First-principles data

HSEsol predicts that VHfZrNbO8 in I-4, #82 (at 3 GPa) has a calculated band gap of 2.44 eV.
r2SCAN+SOC gives SrAg2Hg intermetallic in Cmcm, #63 a calculated band gap of 0.00 eV.
GGA-PBE gives Nb3Si4C5Ge2 in Cm a calculated band gap of 0.00 eV.
HSE06@PBE predicts that Pb2AlNbO6 in P4/mmm (-1% biaxial strain in the (001) plane) has a calculated band gap of 2.54 eV.
HSE06 gives an isolated sheet of gold(I) chloride a calculated band gap of 3.45 eV.
GW (G0W0 from PBE) gives Al3P2As in Imm2, #44 a calculated band gap of 2.15 eV.
GGA-PBEsol predicts that SnSi5Ge6 in Pmm2, #25 (+0.75% uniaxial strain along [010]) (remark: doubtful: the gap is so narrow that the bands may be crossed or inverted) has a calculated band gap of 0.10 eV.
GGA-PBE predicts that K2Hg3Ge2Se8 in C2, #5 (on the lattice of K2Hg3Ge2S8) has a calculated band gap of 0.83 eV.
r²SCAN predicts that Ga3P2As in Cm, #8 has a calculated band gap of 1.45 eV.
GGA-PBE gives antiperovskite Cr3GaN in Pm-3m (+1.5% uniaxial strain along [111]) a calculated band gap of 0.00 eV.
GGA-PBE predicts that GeSiO4 in Cmmm, #65 has a calculated band gap of 3.10 eV.
HSE06 predicts that the yttrium aluminum nitride YAl2N3 in Immm, #71 has a calculated band gap of 2.50 eV.
rSCAN predicts that the copper zinc sulfide CuZnS2 in Pmc2_1, #26 has a calculated band gap of 0.00 eV.
HSE06@PBE predicts that an isolated sheet of BiSb3Se2Te4 (-0.5% biaxial strain in its plane) has a calculated band gap of 1.06 eV.
GGA-PBE gives the titanium niobium vanadium silicide TiNbVSi6 in P2, #3 a calculated band gap of 0.00 eV.
GLLB-SC predicts that an isolated sheet of BO2N (-1% uniaxial strain in its plane, at right angles to a shortest lattice vector) has a calculated band gap of 1.70 eV.
HSE06@PBE predicts that PbGeO2 in Cm has a calculated band gap of 2.29 eV.
r²SCAN gives an isolated sheet of CdP2SnS6 a calculated band gap of 2.08 eV.
RPBE gives the barium lead titanium oxide BaPbTi2O6 in P4/mmm, #123 a calculated band gap of 1.44 eV.
LDA+SOC gives arsenic trisulfide in C2/m, #12 a calculated band gap of 0.78 eV. Experiment gives As2S3 (monoclinic alpha (orpiment), P21/c) a band gap of 2.7 eV (optical absorption).
GGA-PBEsol gives SnSiO4 in I4_1/amd, #141 a calculated band gap of 2.26 eV.
PBE0@PBE gives RbO4Cl in F-43m, #216 (+2.4% biaxial strain in the (001) plane, other dimensions held) a calculated band gap of 7.68 eV.
GGA-PBEsol predicts that the barium lead vanadium selenide BaPbV2Se6 in P-6m2, #187 (at 4 GPa) has a calculated band gap of 0.00 eV.
HSE06 predicts that PbAs2S2Te2 in R-3m, #166 has a calculated band gap of 0.74 eV.